Within r²SCAN, tetragonal AlLiS2 [P43212, no. 96] is found to have a formation energy of -1.45 eV/atom. Within r2SCAN+U, Sr2NbVO6 [I4/m] is found to have a magnetic moment of 0.00 μB/atom. Within the Bethe-Salpeter equation (on r2SCAN's bands), cristobalite-type BPO4 is found to have a binding energy of the lowest singlet exciton by the Bethe-Salpeter equation of 1.383 eV, a height of the first bright exciton above the lowest singlet of 668 meV, a separation of the lowest singlet from the first that isn't dark of 561 meV and a height of the lowest singlet exciton above the lowest triplet of 455.3 meV. LiBeBO3 [P21] was studied in HSE, where its calculated band gap equals 9.79 eV. orthorhombic FeCsO2 [Ima2, no. 46] was studied in r2SCANh, where its band gap by r2SCANh equals 4.28 eV and its excess of the least direct gap over the band gap by r2SCANh equals 0.06 eV. Within r²SCAN, tetragonal MnLi2N2 [P-4m2, no. 115] (remark: the magnetic order is undecided) is found to have a magnetic moment of 0.00 μB/atom. Within r2SCAN+U+rVV10, monoclinic TiCl3 [C2/c, no. 15] is found to have a density of 2.88 g/cm³. As measured, TiCl3 (hexagonal) has a density of 2.64 g/cm³ (298 K). Within r²SCAN, Ta5Ga3 [I4/mcm] is found to have a formation energy of -0.33 eV/atom. Experimentally, it has a formation enthalpy of -226.4 kJ/mol (powder, direct synthesis calorimetry at 1373 K).